First-principles data

We ran EAM (force field) on the W-Pt-Al compound WPt4Al3 (P4/mmm) (remark: doubtful: it relaxed to a cell whose proportions differ from the given one's by over 8%; without LO-TO splitting) and found that its top zone-centre optical mode is 296 1/cm. When LiScRhP (F-43m) is calculated with mTASK, the directionally averaged hole effective mass (harmonic mean) is 0.257 mₑ. When PbGe2Si5 (Pmm2) is calculated with r²SCAN0+SOC, the calculated E_g^dir is 1.262 eV. When SrV2O6 (strontium metavanadate) (C2/m) is calculated with HSE, the θ_D from the mean sound velocity is 345.5 K. When HgCN2 (mercuric cyanamide) (P21/c) is calculated with r²SCAN+rVV10, the lowest zone-center optical phonon frequency (negative if imaginary) is 31.92 1/cm. When ordered Mg0.5Zn0.5PbBr4 (C2/m) (-4.5% [010] uniaxial strain) is calculated with PET-MAD-S 1.6+D3(BJ) (machine-learned potential), the V/N is 29.6 Å3/atom. We ran r²SCAN on Ag2CdGeS2TeSe (P1) (remark: doubtful) and found that its directionally averaged hole effective mass (harmonic mean) is 0.746 mₑ. When the Sc-Pt-Co compound ScPtCo4 (F-43m) is calculated with SevenNet-l3i5 (machine-learned potential), the lowest zone-center optical phonon frequency (negative if imaginary) is 80.27 1/cm. We ran MACE-MPA-0 (machine-learned potential) on the strontium tin telluride Sr4SnTe5 (I4/mmm) and found that its bulk modulus is 36 GPa. We ran BLYP on the rubidium magnesium phosphide RbMgP (P4/nmm) and found that its CBM effective mass is 0.16 mₑ. We ran WC on InBN2 (P-4m2) and found that its calculated bandgap energy is 0.77 eV. We ran GGA-PBEsol on the Mg-W-Pd compound MgWPd6 (P4/mmm) and found that its density of electronic states g(E) within roughly 0.2 eV on either side of the Fermi level is 0.358 states/eV per atom, its Hill shear modulus is 94.59 GPa, its E_Hill is 243.6 GPa, its elastic stiffness constant C11 is 290.6 GPa, its elastic stiffness constant C12 is 147.3 GPa and its elastic stiffness constant C13 is 143.8 GPa. When ordered Mg0.4Zn0.6Se0.8Te0.2 (R3m) (ε = -3.6% along [1-100], all other strain components zero) is calculated with GGA-PBEsol (remark: without LO-TO splitting), the top zone-centre optical mode is 349 1/cm. We ran r²SCAN+rVV10 on the silver magnesium gallium oxide AgMg2GaO4 (I-42m) (+1.12% [001]/[100] shear strain) and found that its calculated E_g^dir is 1.752 eV. We ran r²SCAN on Ba6Se3TeS2 (C2/m) (-3% (001) biaxial strain) and found that its static ε_r is 12.9. When In2BP3 (I-4m2) (-1.5% (001) biaxial strain, out-of-plane dimension fixed) is calculated with M11, the calculated bandgap energy is 5.34 eV. When ordered MgSe0.4S0.2Te0.4 (Cm) is calculated with r²SCAN, the calculated bandgap energy is 2.43 eV. When the calcium aluminum nitride Ca6Al2N (C2/m) is calculated with GGA-PBEsol (remark: without LO-TO splitting), the top zone-centre optical mode is 387 1/cm. We ran PET-OMAD-S (machine-learned potential) on CsCl-type caesium iodide (under 2 GPa pressure) and found that its speed of sound (longitudinal, polycrystalline) is 2.637 km/s, its isotropic aggregate V_S is 1.457 km/s and its θ_D from the mean sound velocity is 140.9 K. When CsI (CsCl structure, Pm-3m) at ambient pressure is measured, the longitudinal speed of sound is 2.212 km/s (polycrystal, derived from elastic constants and density, VRH average). When CsI (CsCl type, Pm-3m) at ambient pressure is measured, the transverse speed of sound is 1.276 km/s (286 K, Hill average from single-crystal constants, ultrasonic pulse). When CsI (Pm-3m) at ambient pressure is measured, the Debye temperature is 114 K (from elastic constants). We ran r²SCAN on TaRuNiCu (I-4m2) and found that its density of electronic states g(E) within roughly 0.2 eV on either side of the Fermi level is 0.530 states/eV per atom, its Fermi-surface average of v_F is 4.363 10⁵ m/s, its direction-averaged Drude plasma frequency is 4.836 eV, its ħω_p,ab is 4.241 eV, its unscreened plasma frequency along c is 5.847 eV and its bulk resistivity × MFP, directional mean is 10.45 10⁻¹⁶ Ω m². We ran GGA-PBEsol on the strontium tin sulfide SrSnS2 (P21/m) (remark: doubtful) and found that its mean electronic dielectric constant ε_∞ is 12.13 and its n_avg (long-wavelength limit, mean over directions) is 3.483. When BiAsTe2S (P2/m) is calculated with HSE03, the calculated E_g^dir is 0.562 eV. We ran GGA-PBEsol on the lithium yttrium scandium sulfide Li2YScS4 (P2/m) and found that its mean electronic dielectric constant ε_∞ is 6.677 and its n_avg (long-wavelength limit, mean over directions) is 2.584. When CaSnP2O8 (C2/m) is calculated with DD-RSH-CAM, the calculated E_g^dir is 8.329 eV. When YAlSi (I41md) is calculated with SevenNet-l3i5 (machine-learned potential), the V/N is 20.3 Å3/atom. As measured, YAlSi (Cmcm) has a volume of 19.57 Å³/atom (diffraction). When the rhodium nickel phosphide RhNiP (F-43m) is calculated with PET-OMat-S (machine-learned potential) (remark: without LO-TO splitting), the top zone-centre optical mode is 334 1/cm. We ran GGA-PBEsol on the lead selenide Pb3Se4 (Pbam) (remark: without LO-TO splitting) and found that its top zone-centre optical mode is 153 1/cm. We ran GGA-PBEsol on CaSn2Se3 (Immm) (+2.25% shear strain between [001] and [010]) and found that its calculated E_g^dir is 0.525 eV. When cubic zirconium(IV) carbide (-2% [111] uniaxial strain) is calculated with r²SCAN, the lowest zone-center optical phonon frequency (negative if imaginary) is 398.9 1/cm. When the rhodium nickel indium boride Rh2NiInB (P4/mmm) is calculated with GGA-PBEsol, the bulk modulus is 210 GPa. We ran r²SCAN+rVV10 on WZrS2Se2 (P3m1) (+1.6% (0001) biaxial strain) and found that its out-of-plane strain normal to (0001) is -0.589 %. We ran PET-OMAD-S (machine-learned potential) on ordered PdTe0.25Se1.75 (P3m1) and found that its Hill shear modulus is 21.86 GPa, its E_Hill is 59.49 GPa, its maximum phonon frequency at Γ (simulation cell) is 221.8 1/cm, its formation energy referenced to the P-3m1 phases of PdTe2 and PdSe2 is 2.437 meV per atom, its VRH Poisson's ratio is 0.361 and its speed of sound (longitudinal, polycrystalline) is 3.593 km/s.